First-principles data

compound & symmetry & case & expt. & theory & remark & result \\
\hline
rock-salt LaS & - & - & - & vdW-DF-cx & the same as without the splitting, since it is a metal in vdW-DF-cx & highest phonon frequency as q → 0 including the nonanalytic term 270 cm⁻¹ \\
GdAg₂ intermetallic & I4/mmm, tetragonal & - & - & optB86b-vdW & in its own antiferromagnetic order & total magnetic moment per atom 0.00 μB/atom \\
sillenite-type Bi₁₂TiO₂₀ & - & - & - & PBE0 & - & ΔEf -1.33 eV atom⁻¹ \\
K2EuGeSe5 & P21/c & - & - & r2SCAN & - & cohesive energy (Ec) 3.47 eV atom⁻¹ \\
sodium aluminum fluoride Na₃AlF₆ & P2₁/c, monoclinic & - & formation enthalpy -3301.2 kJ/mol & HSE06 & - & ΔEf -3.27 eV atom⁻¹ \\
chalcopyrite ZnSiP₂ & - & - & - & r2SCAN+D3 & - & mean atomic volume 18.6 Å³/atom \\
α-AlO(OH) & - & - & formation enthalpy -2000 kJ/mol for Al2O3(H2O) (diaspore, 298 K) & PBE & - & ΔEf -2.27 eV atom⁻¹ \\
CsCuZrS3 & Cmcm & on the r2SCAN structure & band gap 1.42 eV (diffuse reflectance) & DD-RSH-CAM with spin-orbit coupling & - & calculated bandgap 1.99 eV \\
rock-salt YS & - & - & bulk modulus 96.95 GPa & vdW-DF-cx & - & bulk modulus 104 GPa \\
MnSiO₃ clinopyroxene & - & - & MnSiO3 (rhodonite, P-1): formation enthalpy -1320.9 kJ/mol (298.15 K) & revPBE & - & ΔEf -2.12 eV atom⁻¹ \\
NiSO4·H2O & C2/c & - & - & revTPSS & - & Ni spin moment 1.64 Bohr magnetons \\
Ba₃P₃O₁₀Cl & Pca2₁, orthorhombic & - & - & HSEsol & - & calculated minimum direct band gap 7.07 eV \\
β-SeCl₄ & - & - & - & optB88-vdW & - & unit-cell edge length a 16.288 Å; unit-cell parameter b 10.004 Å; length of lattice vector c 14.611 Å; β angle 116.75 ° \\
defect chalcopyrite HgGa₂S₄ & - & - & a = 5.507, c = 10.23 Å (defect chalcopyrite, 298 K) & MS2 & - & unit-cell edge length a 5.586 Å; length of lattice vector c 10.262 Å \\
barium bismuth iron sulfide Ba₂BiFeS₅ & Pnma, orthorhombic & - & band gap 1.28 eV (orthorhombic Pnma, powder, UV-vis-NIR absorption) & LAK & - & calculated bandgap 1.74 eV \\
P-phase NaNbO₃ & Pbcm, orthorhombic & - & formation enthalpy -2.747 eV/atom (rhombic, 298 K) & PBE & - & ΔEf -2.51 eV atom⁻¹ \\